Calculated properties

Compound	Case	Method	Result	lab value
CsCl-type NiAl	-	PBE	cell volume per atom 12.1 Å³ per atom	volume = 11.96 Å³/atom (diffraction)
B1 LiCl	biaxially strained by +2% in the (110) plane	PBE0	theoretical Eg^dir 8.433 eV	unstrained LiCl (NaCl structure, Fm-3m): band gap = 9.3 eV